Compound, Space group, Case, Theory, Remark, Result, measured
monoclinic GaIn₂N₃, Pm, -2.4% uniaxial strain along [010], PET-OMat-S (machine-learned potential), -, volume 14.4 Å³/atom, -
trigonal AlGa₂AsSb₂, P3m1, -, DFT (PBE), doubtful: the gap is so narrow that the bands may be inverted, hole mass (harmonic mean over directions) 0.083 m_e, -
WMoS4, P-6m2, -, r2SCAN+D3(BJ), -, volume 17.9 Å³/atom, -
orthorhombic Ti₂ZrBa₃O₉, Amm2, "+2% biaxial strain in the (001) plane, other dimensions held", DFT (r2SCAN), doubtful, hole mass (harmonic mean over directions) 1.523 m_e, -
cubic sodium hydride, Fm3̄m, +1.2% uniaxial strain along [001], TPSS, -, mean electron effective mass 0.48 m_e, -
SnSi3C4, P3m1, +1.5% biaxial strain in the (0001) plane, DFT (PBE), -, lattice constant a 3.265 Å; lattice constant c 10.58 Å; density 4.269 g/cm³; mean distance to the nearest neighbour 1.925 Å; shortest distance from Si to its first shell of neighbours 1.864 Å; longest distance from Si to its first shell of neighbours 1.981 Å, -
Mg3Sb2P4, P-43m, +3.6% biaxial strain in the (001) plane, DFT (PBE), -, volume 27.4 Å³/atom, -
monoclinic Mo₂W₂Se₇Te, Cm, -0.75% biaxial strain in the (100) plane, optB88-vdW, -, theoretical band gap 0.96 eV, -
monoclinic Al₃CoIr₂, C2/m, "+2.4% uniaxial strain along [010], other dimensions held", DFT (PBEsol), doubtful, density of states within about 0.4 eV of the Fermi level 0.347 states/eV per atom; spin polarisation near the Fermi level 11.75 %, -
orthorhombic AlIn₂Sb₃, Imm2, -, DFT (PBE), -, lowest optical phonon at the zone centre (negative if imaginary) 41.11 cm⁻¹, -
rhombohedral Ge₄Si₃C₃, R3m, at 3 GPa, DFT (r2SCAN), -, density of states within about 0.2 eV of the Fermi level 0.251 states/eV per atom, -
rhombohedral ZrGa₂BaO₆, R32, -, PBE0@PBE, -, theoretical band gap 5.15 eV, -
oP10-iron tetraboride, -, -3% biaxial strain in the (010) plane, DFT (PBE), -, theoretical band gap 0.00 eV, "unstrained FeB4 (Pnnm): band gap 0 eV (a metal, no gap)"
tetragonal Ni₄CoSi₁₀, I4/m, "+2% biaxial strain in the (001) plane, other dimensions held", LAK, -, density of states within about 0.4 eV of the Fermi level 0.202 states/eV per atom, -
tetragonal MoSiC₂, P4̄m2, -, DFT (PBE), -, volume 11.9 Å³/atom, -
monoclinic NiTiZr₂Si₄, Pm, -2% uniaxial strain along [010], PET-OMat-S (machine-learned potential), -, "energy relative to the unstrained cell 2.883 meV/atom; uniaxial stress, positive in tension -3.062 GPa", -
trigonal silver aluminum ditelluride, P3̄m1, -1.5% biaxial strain in the (0001) plane, DFT (PBEsol), -, volume 24.1 Å³/atom, unstrained AgAlTe2 (I-42d): volume 29.31 Å³/atom (diffraction)
hexagonal CuCo, P6₃/mmc, -, MACE-MPA-0 (machine-learned potential), -, elastic constant C44 55.76 GPa; Poisson's ratio (Hill average) 0.317; longitudinal speed of sound in a polycrystal 5.452 km/s; transverse speed of sound in a polycrystal 2.824 km/s; elastic Debye temperature 417.7 K, -
tetragonal Al₄Sr, I4/mmm, +3% uniaxial strain along [001], revPBE+D3(BJ), doubtful, density of states within about 0.2 eV of the Fermi level 0.261 states/eV per atom, -
double perovskite Ba2FeMoO6, Fm-3m, -, DFT (LDA), -, net magnetic moment 0.40 μB/atom, "saturation moment per atom 0.36 μB (powder, SQUID magnetometry)"
trigonal Zn₅Cd₂MgSe₈, P3m1, -, HSEsol, -, theoretical smallest direct gap 1.780 eV, -
LaYV2O6, Pmn21, -, DFT (PBE), doubtful: it includes the strain energy of another functional's geometry, formation energy -2.90 eV/atom, -
trigonal Ta₂W, P3̄m1, -, MACE-MPA-0 (machine-learned potential), -, volume 17.7 Å³/atom, -
tetragonal InCr₂, I4/mmm, +3.6% shear strain between [100] and [001], PET-MAD-S 1.6 (machine-learned potential), -, energy relative to the unstrained cell 2.557 meV/atom; shear stress 1.800 GPa, -
SrAl2PbO6, Imm2, -, DFT (PBE), doubtful: the gap is so narrow that the bands may be inverted, mean electron effective mass 0.25 m_e, -
tetragonal NaAs, P4/mmm, -, MACE-MPA-0 (machine-learned potential), -, elastic constant C44 15.34 GPa; Poisson's ratio (Hill average) 0.279; longitudinal speed of sound in a polycrystal 4.270 km/s; transverse speed of sound in a polycrystal 2.366 km/s; elastic Debye temperature 285.8 K, -
trigonal Pt₂NbS₂Te₄, P3m1, +1% biaxial strain in the (0001) plane, PBE+D3(BJ), -, "density of states within about 0.2 eV of the Fermi level 0.586 states/eV per atom; energy relative to the unstrained cell 1.609 meV/atom; mean in-plane stress, positive in tension 1.151 GPa", -
tetragonal Ti₂La₃N₃O₄, I4̄m2, -, vdW-DF-cx, -, hole mass (harmonic mean over directions) 0.610 m_e, -
elemental silicon-XII, -, at 7.5 GPa, DFT (LDA), -, volume 16.2 Å³/atom, "Si (Fd-3m) at ambient pressure: volume 20.02 Å³/atom (298 K, diffraction)"
Ru2Ni, P63/mmc, -, SevenNet-l3i5 (machine-learned potential), -, bulk modulus 227 GPa, -
cubic PtKCsF₆, F4̄3m, +3% uniaxial strain along [111], DFT (PBEsol), -, theoretical smallest direct gap 2.673 eV, -
α-trilithium nitride, -, "+1% uniaxial strain along [0001], other dimensions held", DFT (r2SCAN), -, theoretical smallest direct gap 1.543 eV, -